DFT results

With r²SCAN, we obtain for MgCu3S2Te2 (#160) a volume of 22.1 Å³ per atom.

With LDA, we obtain for AgPbTeF (#129) (remark: doubtful: it includes the strain energy of another functional's geometry) a formation energy of -1.03 eV per atom.

With r²SCAN, we obtain for Li2O (#136) (ε_[100] = -0.75%, uniaxial) an energy relative to the unstrained cell of -0.147 meV/atom and a uniaxial stress, positive in tension of 0.177 GPa.

With LDA, we obtain for W2Au3Zn (P4/mmm) a density of states within about 0.2 eV of the Fermi level of 0.565 states/eV per atom.

Calculations on ScSbO3 (#160) with HLE17 yield a mean electron effective mass of 0.87 electron masses.

With rev-vdW-DF2, we obtain for W3N (#182) a volume of 13.2 Å³ per atom.

With HSE, we obtain for ScPdCuSn (F-43m) (remark: without LO-TO splitting) a highest zone-center phonon frequency of 220 cm⁻¹.

Calculations on FrRbAg2Te2 (#164) (+1.12% [11-20]/[1-100] shear strain) with HSE (remark: without LO-TO splitting) yield a highest zone-center phonon frequency of 128 cm⁻¹.

With PBE0, we obtain for CdSc4P4S (R3m) a computed band gap of 2.95 eV.

Calculations on cubic spinel Ge3N4 (ε = +2% along [001], all other strain components zero) with HSE yield a computed smallest direct gap of 3.327 eV and a uniaxial stress, positive in tension of 7.915 GPa.

Calculations on Sc2NiZn3 (R-3m) with PET-OMat-S (machine-learned potential) yield a shear modulus (Hill average) of 42.96 GPa, a Young's modulus (Hill average) of 111.5 GPa, an elastic constant C11 of 144.9 GPa, an elastic constant C12 of 70.27 GPa, an elastic constant C13 of 56.73 GPa and an elastic constant C33 of 168.3 GPa.

With r²SCAN+D3(BJ)-ATM, we obtain for V2Zn2C (#166) a computed band gap of 0.00 eV.

With HSE12s+SOC, we obtain for TiAuIn2 (#123) (ε_[001] = -3.6%, uniaxial) (remark: without LO-TO splitting) a highest zone-center phonon frequency of 243 cm⁻¹.

With HSE, we obtain for Nb2MoCo (#123) a bulk modulus of 200 GPa.

With r²SCAN, we obtain for InBSb2 (#160) a density of 6.119 g/cm³, a mean distance to the nearest neighbour of 2.539 Å, a lattice constant a of 3.695 Å, a lattice constant c of 50.82 Å and a mean distance from the B site to its 4 nearest neighbours of 2.268 Å.

With Stillinger-Weber (force field), we obtain for Cd2ZnSeTe2 (#44) (remark: without LO-TO splitting) a highest zone-center phonon frequency of 290 cm⁻¹.

With HSE, we obtain for LiZnPO4 (#82) (ε_[100] = +0.5%, uniaxial) a computed band gap of 6.23 eV.

With MACE-MPA-0 (machine-learned potential), we obtain for V6WMo (#38) a volume of 14.0 Å³ per atom.

Calculations on CsRbLi2Te2 (#99) with GGA-PBEsol (remark: without LO-TO splitting) yield a highest zone-center phonon frequency of 315 cm⁻¹.

With HSE, we obtain for TiPt4Al (#65) (+3% (001) biaxial strain, out-of-plane dimension fixed) (remark: without LO-TO splitting) a highest zone-center phonon frequency of 344 cm⁻¹.

With r²SCAN, we obtain for RbKAuAs (Ama2) (at 6 GPa) a longest distance from Au to its first shell of neighbours of 2.484 Å and a change in volume of -16.47 %.

In experiments on MgTiO3 (R-3), the volume is 10.25 Å³/atom (diffraction). With PET-OMat-S+D3(BJ) (machine-learned potential), we obtain for geikielite (MgTiO3) a volume of 10.3 Å³ per atom.

Calculations on CsKLi2Sn2S4 (#8) with GGA-PBEsol yield a transverse speed of sound in a polycrystal of 1.608 km/s and an elastic Debye temperature of 177.9 K.

With TASK, we obtain for BaMgS2O8 (#148) a computed smallest direct gap of 8.944 eV.

With PBEsol+D3, we obtain for NaGaAs (C2/m) a lowest optical phonon at the zone centre (negative if imaginary) of 72.73 cm⁻¹.

With HISS+SOC, we obtain for NaCdIrH6 (#216) (under an applied pressure of 7.5 GPa) a computed band gap of 5.02 eV.

Calculations on HgRhNiIn (#216) with WC yield a lowest optical phonon at the zone centre (negative if imaginary) of 130.3 cm⁻¹.

Calculations on HfSe2 (#62) with HSE yield a volume of 20.7 Å³ per atom.

With LDA, we obtain for BeZnS2 (#115) a formation energy of -1.03 eV per atom.

In the lab, CdSiP2 (I-42d) shows a band gap of 2.34 eV (chalcopyrite, single crystal, 300 K, optical absorption edge). With rMGGAC, we obtain for chalcopyrite CdSiP2 a computed band gap of 1.92 eV.

Calculations on VMoC (P31m) with PET-OMat-S (machine-learned potential) yield a bulk modulus of 264 GPa.

With HSE, we obtain for Cs4ZnAsP (R3m) a highest zone-centre vibration of the computed cell of 383.4 cm⁻¹ and an energy of mixing from Cs4ZnAs2 and Cs4ZnP2 in the R-3m structure of 0.733 meV/atom.